Crystal, Symmetry, Case, Theory, Remark, Result, lab value
CoCu2, P-3m1, -, BLYP, -, formation energy 0.1 eV per atom, -
C7H5NO5, "P-1, no. 2", -, rVV10, -, volume 10 Å³ per atom, "volume 10.21 Å³/atom (298 K, diffraction)"
LaNiO2, "R-3m, no. 166", constrained to the GdNiO2 lattice, MGGAC, -, mean Fermi velocity 0.777 10⁵ m/s; largest spin moment on one atom 0.894 μB, -
Ag12Ga3Au, "Fmm2, no. 42", -, GGA-PBEsol, "doubtful: the average over energy may be far from the value at the Fermi level itself, and can even change the other way", density of states within about 0.4 eV of the Fermi level 0.289 states/eV per atom, -
cubic LaCuO3, -, -, LDA, -, volume 11 Å³ per atom, LaCuO3 (P4/mmm): volume 11.59 Å³/atom (diffraction)
NiCr2SnO6, "R3, no. 146", under biaxial strain of +0.75% in the (11-20) plane, SevenNet-l3i5 (machine-learned potential), -, volume 11 Å³ per atom, -
Nb2WVO8, "Cmmm, no. 65", -, r2SCAN+D3(BJ), not the ground state, formation energy -2.6 eV per atom, -
CF3I, "Cmce, no. 64", at 0.5 GPa, r2SCAN+D3(BJ), without LO-TO splitting, highest zone-center phonon 1173 cm⁻¹, -
LiB3S5, "P1, no. 1", -, r2SCAN-L, -, electron effective mass 1.30 electron masses, -
Sr3PtIn3Sn2, "P-62m, no. 189", -, HSE06, -, density of states within about 0.2 eV of the Fermi level 0.317 states/eV per atom, -
HfSe3, "P21/m, no. 11", -, rev-vdW-DF2, -, reflectance at 589 nm 34.02 %; refractive index at 589 nm 3.230; extinction coefficient at 589 nm 1.300; refractive index at 193 nm 1.796; extinction coefficient at 193 nm 2.262, -
rock-salt YN, -, under biaxial strain of -0.8% in the (110) plane, r²SCAN, without LO-TO splitting, highest zone-center phonon 229 cm⁻¹, -